Simulation summary

Crystal	Symmetry	System	Theory	Remark	Electron effective mass [m_e]	measured
Li2Zn3Te4	No. 215	-	PBE	-	0.12	-
InI	Cmcm	-	LDA	-	0.18	-
GeSiO4	No. 4	-	PBE	-	0.57	-
BaSrZnMoO6	No. 216	1 + 1 superlattice	PBEsol	-	1.48	-
Sn2Ge2SSeTe2	No. 6	2 + 2 superlattice	rev-vdW-DF2	doubtful: the gap is so narrow that the bands may be inverted	0.20	-
ScGaInN3	No. 7	2 + 2 superlattice	PBEsol	-	0.21	-
HfSn3S8	Cm	-	r²SCAN+rVV10	-	0.46	-
GaAlSbAs	No. 7	2 + 2 superlattice	LAK	-	0.07	-
MgCdZn2Te4	P3m1	1 + 1 superlattice	PBE+D3(BJ)	-	0.10	-
BaSrZrSnO6	No. 99	1 + 1 superlattice	PBE	-	0.31	-
CsSnClI2	No. 47	-	r2SCAN	-	0.79	-
YLuO3	P-3m1	4 + 4 superlattice	mBJ	-	1.23	-
Pb2SiGeC4	P3m1	1 + 1 superlattice	PBE+D3(BJ)	-	0.07	-
WSeS	P-6m2	4 + 4 superlattice	r2SCAN	-	0.56	-
CsCl-type rubidium bromide	-	-	PBEsol	-	0.30	-
Cd3ZnS2Se2	No. 6	-	PBE	-	0.09	-
CdMgZn2S4	No. 111	-	vdW-DF	-	0.19	-
Zn4Se2TeS	No. 6	2 + 2 superlattice	optB88-vdW	-	0.09	-
SrCaNCl	R3m	-	r²SCAN+rVV10	-	0.55	-
NaLiAs2Se4	No. 8	1 + 1 superlattice	MS2	doubtful	0.14	-
CsLaHf2O6	Amm2	-	PBE	-	0.76	-
Ge2SeS	No. 26	-	revPBE	-	0.25	-
CuAgAl2Se4	No. 82	1 + 1 superlattice	LDA	-	0.10	-
CsRbBr2	No. 123	2 + 2 superlattice	r2SCAN	-	0.34	-
Cs2CdPbF6	No. 225	1 + 1 superlattice	PBE	-	0.67	-
CdZnS2	No. 156	-	mBJ	-	0.26	-
YAlO3 (yttrium monoaluminate)	No. 167	-	PBEsol	-	1.08	-
Sr2ZrTiO6	P4/mmm	2 + 2 superlattice	r2SCAN	-	0.71	-
GaN (gallium(III) nitride)	No. 194	-	GLLB-SC	-	0.17	GaN (wurtzite, P63mc): electron mass 0.23 m_e (infrared spectroscopy)
Sn4TeSeS6	C2	1 + 1 superlattice	PBEsol	-	0.25	-
In2AlGaAs2P2	No. 25	2 + 2 superlattice	PBEsol	-	0.06	-
Ca2Mg2As2IBr	No. 25	1 + 1 superlattice	GLLB-SC	-	0.26	-